Calculations on monoclinic Ge₂BiSbTe₅(010) surface in No. 8 (thickness t = 9.1 Å) with GGA-PBEsol yield an electron work function of 4.61 eV.
With PBE+D3(BJ), we obtain for Cu3Ti-type Cu₃Sn(100) surface (thickness t = 4.3 Å) an electron work function of 4.58 eV.
Calculations on hexagonal SrIn₂(101̄1) surface in No. 194 (thickness t = 7.6 Å) with RPBE+D3 yield an electron work function of 3.34 eV.
With PW91, we obtain for orthorhombic Ti₂CoNiSi₂(100) surface in No. 31 (thickness t = 7.3 Å) an electron work function of 4.19 eV.
Calculations on tetragonal LiTiO₂(001) surface in No. 141 (thickness t = 4.2 Å) with GGA-PBEsol (remark: doubtful) yield an electron work function of 2.29 eV.
With WC, we obtain for rock-salt TiC(001) surface in No. 225 (thickness t = 12.9 Å) an electron work function of 4.58 eV. In experiments on it, the work function is 3.8 eV ((001) face, experiment quoted from Oshima et al.).
Calculations on orthorhombic TiTaSi₄(110) surface in No. 22 (thickness t = 6.2 Å) with GGA-PBEsol yield an electron work function of 4.28 eV.
Calculations on orthorhombic TiGeSi(100) surface in No. 43 (thickness t = 6.1 Å) with GGA-PBE yield an electron work function of 4.00 eV.
With GGA-PBE, we obtain for the (001) surface of WGeSi in Cmcm (9.3 Å film) an electron work function of 4.40 eV.
With GGA-PBE, we obtain for cubic SrMg(110) surface in No. 221 (thickness t = 17.8 Å) an electron work function of 2.81 eV.
With GGA-PBE, we obtain for a (100) film of IrO2 (about 11 Å thick) an electron work function of 6.08 eV.
Calculations on the (10-10) surface of IrCo3Ru2 in P-3m1 (4.5 Å film) with GGA-PBEsol yield an electron work function of 4.73 eV.
Calculations on rhombohedral As₃P(101̄1) surface in No. 166 (thickness t = 16.2 Å) with SCAN yield an electron work function of 4.50 eV.
Calculations on a sheet of NbMoS4 in Cm (1 layer) with LDA yield an electron work function of 6.23 eV.
With GGA-PBEsol, we obtain for the (11-20) surface of TiNi3Al2 in P-3m1 (6.1 Å film) an electron work function of 4.64 eV.
With GGA-PBE, we obtain for orthorhombic RuRhCoAl₃(010) surface in No. 38 (thickness t = 6.2 Å) an electron work function of 4.57 eV.
With GGA-PBE, we obtain for monoclinic Pd₂Ni₃(001) surface in No. 12 (thickness t = 10.9 Å) an electron work function of 4.84 eV.
Calculations on a slab cut parallel to the (001) plane of Ni₃In₂Sb₂ (≈10-Å-thick layer with the outermost Ni substituted by Au, indices in the ordered crystal's lattice basis) with GGA-PBE yield an electron work function of 4.53 eV.
With LDA, we obtain for a slab cut parallel to the (0001) plane of Mg₃Au (≈8 Å thick, Mg → Al substitution at the outermost Mg sites) an electron work function of 4.32 eV.
With LDA, we obtain for cubic LiIrGa₂(110) surface in No. 225 (thickness t = 4.3 Å) an electron work function of 3.95 eV.
With PW91, we obtain for the (110) surface of CsCl-type LiAg in Pm-3m (11.1 Å film) an electron work function of 3.46 eV.
With LDA, we obtain for a slab cut parallel to the (001) plane of HfC (roughly 14 angstroms thick) an electron work function of 4.43 eV.
With GGA-PBE, we obtain for tetragonal HfTaC₂(110) surface in No. 123 (thickness t = 9.0 Å) an electron work function of 3.25 eV.
With r²SCAN, we obtain for orthorhombic HfZrN(100) surface in No. 31 (thickness t = 8.1 Å) an electron work function of 3.17 eV.
With GGA-PBE, we obtain for orthorhombic Al₂Cu(110) surface in No. 71 (thickness t = 11.3 Å) an electron work function of 4.01 eV.
With GGA-PBE, we obtain for rhombohedral La₂CCl(112̄0) surface in No. 166 (thickness t = 3.8 Å) an electron work function of 0.70 eV.
Calculations on trigonal NbMo₂(0001) surface in No. 164 (thickness t = 11.2 Å) with rVV10 yield an electron work function of 4.19 eV.
Calculations on α-ZrSi(100) surface (thickness t = 3.5 Å) with LDA yield an electron work function of 3.35 eV.
Calculations on rhombohedral TlBiTe₂(112̄0) surface in No. 166 (thickness t = 6.7 Å) with GGA-PBEsol yield an electron work function of 4.38 eV.
Calculations on the (110) surface of rock-salt TiN in Fm-3m (10.4 Å film) with WC yield an electron work function of 2.86 eV. As measured, TiN (Fm-3m) has a work function of 3.74 eV (approximate value).
With GGA-PBEsol, we obtain for monoclinic PdNiTe₄(010) surface in No. 12 (thickness t = 8.0 Å) an electron work function of 4.75 eV.
With optB88-vdW, we obtain for the (11-20) surface of AuNiSb2 in P-3m1 (4.2 Å film) an electron work function of 4.23 eV.